TaMoTe3Se, sheet by DFT-PBEsol (remark: doubtful) => density of states within about 0.4 eV of the Fermi energy 0.592 states/eV per atom
Si6C5Ge [P1], neutral C vacancy (site 1 of 5), 24-atom cell by DFT-PBEsol => average outward displacement of the defect's nearest neighbors -0.177 Å, maximum change in position of a host atom 0.808 Å
AuCu3-type LaPb₃ by DFT (r2SCAN) => heat of formation -0.57 eV atom⁻¹ [measured: formation enthalpy -49.18 kcal/mol (AuCu3 type, 298 K, DTA)]
InGaCuO4 [R3m], neutral O vacancy (next to 1 Ga), 28-atom cell by DFT-PBE => maximum change in position of a host atom 0.451 Å
NaLi₃I₄ [Pm3̄m] by DFT (r2SCAN) => effective mass of electrons 0.32 m_e
(112̄0) NiCuAl₃ surface [P3m1], 6.1-Å-thick slab by DFT (LDA) => density of states within about 0.2 eV of the Fermi energy 0.356 states/eV per atom
SnC₇ [P4̄3m], Al-on-Sn substitution (AlSn), 1 of 4 replaced by DFT (r2SCAN) => calculated largest energy gap near the Fermi level 1.716 eV, calculated electronic gap between occupied and empty levels 0.000 eV
In₇GaAsSb₇ [P1], Sn-on-Sb substitution (SnSb) (site 2 of 7), 1 of 14 replaced by DFT-PBEsol => unit-cell edge length a 4.527 Å, lattice constant b 7.854 Å, lattice parameter c 15.06 Å, average distance from the dopant site to its 4 nearest neighbors 2.776 Å, relative change in volume per atom -0.046 %
W2Mo2GeSi7 [Pm], neutral Si vacancy (site 1 of 7), 24-atom cell, from the pure elements by DFT-PBE (remark: doubtful: it includes the strain energy of another functional's geometry) => E_form 2.35 eV
Ag₂Cu₃Al₅ [C2/m] by PET-OMat-S (machine-learned potential) => atomic volume 15.5 Å³/atom
fluorite-type NiSi₂, Cu-on-Ni substitution (CuNi), 1 of 8 replaced by DFT-PBE => unit-cell edge length a 5.476 Å, average distance from the dopant site to its 8 nearest neighbors 2.413 Å, relative change in volume per atom 1.700 %
Ge₃SSeTe [Cm] by DFT-PBE => heat of formation -0.16 eV atom⁻¹
CuSnAs2 [I-42d], (110) surface, 8.2 Å film by rev-vdW-DF2 => density of states within about 0.2 eV of the Fermi energy 0.463 states/eV per atom
(110) InGa surface [Pm3̄m], 12.5-Å-thick slab by DFT-PBE => work function φ 3.87 eV
Pb₂SeTe [R3̄m], neutral interstitial Te (Teᵢ), 28-atom supercell, elemental reference states by DFT-PBEsol (remark: doubtful) => E_form 2.03 eV
Zn₂SO [P4̄m2] by DFT-PBE => K_0 92 GPa
HfTiGe2Si2 [F222], (110) surface, 4.3 Å film by DFT-PBEsol => mean distance to the closest neighbouring atom 2.444 Å, film thickness (nucleus to nucleus) 2.871 Å, minimum interatomic distance 2.398 Å
(101̄0) δ′-NbN surface [P6₃/mmc], 7.5-Å-thick slab by DFT (r2SCAN) => work function φ 4.07 eV [measured: NbN (phase not stated): work function 3.92 eV]
Hg₂Al₃InSe₈ [C2], neutral Se monovacancy (VSe) (site 1 of 4), 28-atom supercell, elemental reference states by DFT (LDA) (remark: doubtful: it includes the strain energy of another functional's geometry) => E_form 2.62 eV
SnPtS₂Se₂ [P2/m], 2D sheet, 2 monolayers by HSE06@PBE => calculated bandgap 1.75 eV
alpha-Al2O3 [R-3c], (0001) surface, 8.7 Å film by DFT (LDA) (remark: doubtful: it includes the strain energy of another functional's geometry) => surface energy 2.18 J/m² [measured: Al2O3 (R-3c): mean surface energy 1 J/m² (from equilibrium with liquid nickel, sessile drop)]
alpha-GeSe [Pnma], 2D sheet, 2 monolayers by HSE06@PBE => VBM depth below vacuum 4.76 eV [measured: GeSe (orthorhombic layered, Pnma): ionisation energy 5.48 eV (XPS)]
(001) cubic SnTe surface, 18.9-Å-thick slab by HSE03 (remark: doubtful: the step to a band edge, which was taken from another method's bands, may not hold here) => calculated smallest valence-to-conduction band gap at the same k-point 0.393 eV [measured: bulk SnTe (Fm-3m): band gap 0.3 eV (0 K)]
(112̄0) Nb₂CN surface [P3m1], 6.5-Å-thick slab by DFT-PBE => work function φ 3.77 eV
Ag₃Sn [R3̄m] by DFT-PBEsol => atomic volume 18.2 Å³/atom [measured: Ag3Sn (Pmmn): volume 18.49 Å³/atom (diffraction)]
Nb₂VMoO₆ [R3] by PET-OMat-S (machine-learned potential) (remark: doubtful: it relaxed to a cell whose proportions differ from the given one's by over 8%) => enthalpy of mixing ΔH_mix from the R3 end members V₃MoO₆ and Nb₃MoO₆ -4.697 meV per atom
InB₂AlP₄ [Amm2], Si-on-Al substitution (SiAl) (site 1 of 2), 1 of 4 replaced by DFT-PBEsol => substitution energy E_sub 1.10 eV
SnMo₃S₈ [P6̄m2], neutral S on the Mo site (SMo) (site 2 of 2), 36-atom supercell, elemental reference states by optB88-vdW (remark: doubtful: it includes the strain energy of another functional's geometry) => E_form 5.36 eV
baddeleyite (ZrO₂), (001)-oriented surface, 5.3-Å-thick slab by DFT-PBE => VBM depth below vacuum 7.04 eV
GaAlNP [P3m1], (11-20) surface, 5.3 Å film by DFT-PBEsol => mean distance to the closest neighbouring atom 1.974 Å, film thickness (nucleus to nucleus) 4.316 Å, minimum interatomic distance 1.803 Å
(112̄0) SnGeSTe surface [R3m], 4.2-Å-thick slab by DFT (LDA) => VBM depth below vacuum 5.02 eV
vacancy-ordered double perovskite Cs2SnCl6 [Fm-3m], neutral Cl vacancy, 36-atom cell, from the pure elements by DFT-PBE => E_form 2.04 eV